Simulation summary

Task: estimate the r2SCAN+rVV10 result for the (023) surface plane of Sc4TeS2 (Cmcm).
Answer: workfunction 3.17 eV

Task: estimate the G0W0 with the Bethe-Salpeter equation (from r2SCAN) result for Zn2Ti3O8 (P4332).
Answer: theoretical optical bandgap at the G0W0/BSE level 4.30 eV, lowest direct exciton energy (G0W0+BSE) 4.34 eV and theoretical electron–hole binding energy counted in the optical gap E_opt 0.41 eV

Q: What does r2SCAN give for RuTe8S7O32 (P1)?
A: The net spin moment is 0.08 Bohr magnetons per atom.

Task: estimate the r2SCAN result for PrSn2 (Cmmm).
Answer: volumetric mass density 7.31 g cm⁻³, formation energy ΔEcp relative to the most competing phases 0 meV atom⁻¹ and electronic DOS g(EF) 0.40 per eV per atom

Task: estimate the r2SCAN+rVV10 result for the (013) surface plane of Y2Te2S (Fddd).
Answer: surface energy per unit area 0.57 J/m2

Q: What does r2SCAN give for SrTiGeO5 (P21/c)?
A: The degree of elongation of the equilibrium particle shape is 1, the flatness of the equilibrium crystal habit is 1.76, the area fraction of the dominant facet family in the Wulff shape is 31 %, the Wulff-averaged surface energy is 0.92 J/m2, the formation energy of a 5 nm nanoparticle is -2.757 eV atom⁻¹ and the Wulff crystal sphericity is 0.876.

Task: estimate the HSE06 result for Pr3SbO7 (Cmcm) (remark: without spin-orbit coupling).
Answer: n-type Fermi surface complexity factor Nv*K* from HSE06 1, smallest principal electron effective mass (HSE06) 0.45 m_0, me* (HSE06, heaviest direction) 0.61 m_0, HSE06 minimum direct CB1–CB2 splitting near the CBM 1.15 eV, assured n-type complexity factor calculated with the HSE06 hybrid functional 1 and assured electron density-of-states effective mass (HSE06) 0.52 m_0

Q: What does r2SCAN give for CaZn12 (I4/mmm)?
A: The net spin moment is 0.00 Bohr magnetons per atom.

Q: What does G0W0 with spin-orbit coupling give for Mg2ZnTe3 (Cc)?
A: The theoretical band gap is 3.28 eV.

Task: estimate the r2SCAN result for Ba3Mn2RuO9 (R3m).
Answer: volumetric mass density 6.38 g cm⁻³, formation energy ΔEcp relative to the most competing phases 10 meV atom⁻¹ and cohesive energy Ec 5.38 eV atom⁻¹

Task: estimate the r2SCAN result for Sc2InS4 (Fd-3m).
Answer: ΔE for the lowest-energy site swap of two unlike atoms 1.09 eV

Q: What does r2SCAN give for the (221) surface plane of Cu3Au-type ZrPt3?
A: The workfunction is 4.54 eV.

Q: What does HSE06 give for Sn2Ge2O7 (P-1)?
A: The min[E_CB2(k) − E_CB1(k)] for k near the CBM (HSE06, up to 5 eV) is 0.27 eV.

Task: estimate the r2SCAN result for the (010) surface of Ag2CdGeTeS3 (Cm).
Answer: r2SCAN molecular adsorption energy of H2 -0.07 eV

Task: estimate the r2SCAN result for Li2MnSnO4 (I-4m2).
Answer: formation energy from the elements -1.99 eV atom⁻¹

When Nb (Im-3m) is measured, the work function is 4.45 eV ((211) face).
Task: estimate the r2SCAN result for the (211) surface plane of niobium (Nb) (Pm-3n).
Answer: workfunction 3.90 eV